First-principles data

MS-PBEl run on WTiC2 (space group Amm2) finished: D(E) averaged from about 0.2 eV below to about 0.2 eV above EF = 0.435 states/eV per atom
HISS run on Ag4 V1 (space group C2/m) finished: D(E) averaged from about 0.4 eV below to about 0.4 eV above EF = 0.293 states/eV per atom, maximum local spin moment = 2.784 Bohr magnetons
LDA (VWN) run on In1 Mg1 Rh1 Ti1 (space group F-43m) finished: average electron effective mass = 1.17 m0
HSE06+D3(BJ) run on In3 Sc1 Se4 Te2 (space group Cm) finished: theoretical min. direct gap = 0.489 eV
AM05 run on IrRh5Ni3 (space group P31m) finished: E_form = 0.0 eV/atom
r²SCAN run on NiAs-type PtSn finished: D(E) averaged from about 0.2 eV below to about 0.2 eV above EF = 0.346 states/eV per atom, average vF = 10.34 10⁵ m/s
AM05 run on Al1 Cs1 Se3 (space group Cc), +0.8% biaxial strain parallel to (001) finished: atomic volume = 34 A^3/atom
r²SCAN-L run on HfTiCSb (space group P-6m2) finished: E_form = -0.8 eV/atom
vdW-DF2 run on Sc6Li2CdGa3 (space group Immm) (remark: doubtful: it includes the strain energy of another functional's geometry) finished: Sc2CdGa–Sc2LiGa mixing energy (Fm-3m endmembers as reference) = -6.405 meV/atom
vdW-DF3-opt2 run on B1 In3 N4 (space group P-43m), external pressure of 9 GPa finished: D(E) averaged from about 0.2 eV below to about 0.2 eV above EF = 0.040 states/eV per atom
GGA-PBEsol run on rock-salt yttrium arsenide finished: atomic volume = 24 A^3/atom; vs experiment: volume 24.21 Å³/atom (diffraction)
GGA-PBEsol run on Hf3 P4 Rh4 Ti1 (space group P-43m) (remark: doubtful) finished: low-frequency dielectric constant = 22
OFR2 run on Au2 Ca1 In2 Mg1 (space group P-3m1) finished: theoretical bandgap energy = 0.0 eV
GGA-PBEsol run on In1 Pd1 Pt1 (space group C2/m) finished: D(E) averaged from about 0.2 eV below to about 0.2 eV above EF = 0.329 states/eV per atom, shear modulus (VRH average) = 57.09 GPa, polycrystalline Young's modulus (Hill) = 154.8 GPa, Poisson's ratio (Hill) = 0.356, vL (polycrystal) = 4.243 km/s, transverse acoustic velocity vT in polycrystalline form = 2.009 km/s
mBEEF run on Cu1 O1 Sc2 Zr1 (space group P4/mmm) finished: atomic volume = 16 A^3/atom
PBEsol+DMFT run on Al1 Co1 Mn1 Ta1 (space group F-43m) finished: max. long-lived d moment (PM state) = 0.109 Bohr magnetons, largest instantaneous d-shell moment m_inst = 1.720 Bohr magnetons
HSE run on Zn4Te3Se (space group Cm) finished: atomic volume = 33 A^3/atom
PET-OMat-S (machine-learned potential) run on Co1 Mo6 Ru1 (space group Pm-3) finished: shear modulus (VRH average) = 100.0 GPa, polycrystalline Young's modulus (Hill) = 265.5 GPa, C11 = 417.6 GPa, C12 = 174.5 GPa, C44 = 87.81 GPa, Poisson's ratio (Hill) = 0.327
PET-OMat-S (machine-learned potential) run on Br6 Cs2 Pu1 (space group P-3m1) finished: E_form = -1.8 eV/atom; vs experiment: Br6 Cs2 Pu1 (Fm-3m): formation enthalpy -1697.4 kJ/mol, or -1.9547 eV/atom (single crystal, 298.15 K)
GGA-PBEsol run on Ga2 In2 S1 Se3 (space group Pm) (remark: doubtful) finished: average electronic part of the relative permittivity = 9.665, zero-frequency electronic refractive index (directional average) = 3.109
r²SCAN run on Al3 As4 In3 Sb2 (space group P3m1) finished: min. optical phonon freq. at Γ (imag. as negative) = 30.79 cm⁻¹
SCAN+rVV10 run on S4 Ti1 Zr1 (space group P-1) finished: TiS2–ZrS2 mixing energy (P21/c endmembers as reference) = 15.87 meV/atom
LDA run on Hf1 Pt1 Se3 Te1 (space group P3m1) finished: theoretical bandgap energy = 0.0 eV
r²SCAN run on Pt3 Si2 (space group P-3m1) finished: density = 13.30 g/cc, mean NN distance = 2.457 Å, a = 4.098 Å, c = 5.509 Å, average distance from the Pt site to its first coordination shell = 2.865 Å
GGA-PBEsol run on Ba1 Cd1 O1 S1 (space group P63mc) finished: shear modulus (VRH average) = 21.97 GPa, polycrystalline Young's modulus (Hill) = 58.36 GPa, C11 = 96.04 GPa, C12 = 51.40 GPa, C13 = 41.64 GPa
HSE run on Mo3 V1 (space group Fm-3m) (remark: without LO-TO splitting) finished: maximum zone-center phonon frequency (no LO-TO splitting) = 293 cm⁻¹
PBEsol+D3(BJ) run on Au2 Cs3 Rb1 Sb2 (space group Pm) (remark: doubtful: it relaxed to a cell whose proportions differ from the given one's by over 8%) finished: E_form = -0.5 eV/atom
BEEF-vdW run on Au1 Fe4 Zr1 (space group F-43m), -1.5% biaxial strain parallel to (001) finished: magnetization M = 1.4 Bohr magnetons per atom
PET-MAD-S 1.6 (machine-learned potential) run on Fr1 Li3 S2 (space group P-3m1), +2% biaxial strain parallel to (10-10) finished: atomic volume = 34 A^3/atom
GGA-PBEsol run on M-type lutetium tantalate, -1.5% [001] uniaxial strain, lateral dimensions fixed finished: min. optical phonon freq. at Γ (imag. as negative) = 105.4 cm⁻¹, average electronic part of the relative permittivity = 4.841, zero-frequency electronic refractive index (directional average) = 2.200; vs experiment: unstrained LuTaO4 (M'-type fergusonite, P2/a, P2/c): electronic permittivity 4.18 (ceramic, 300 K, infrared reflectivity fit)
GGA-PBEsol run on Ge2 Sc1 Zr3 (space group P-4m2) finished: E_form = -0.7 eV/atom
optB88-vdW run on Cu2 Mn1 Se4 Si1 (space group I-42m) finished: atomic volume = 22 A^3/atom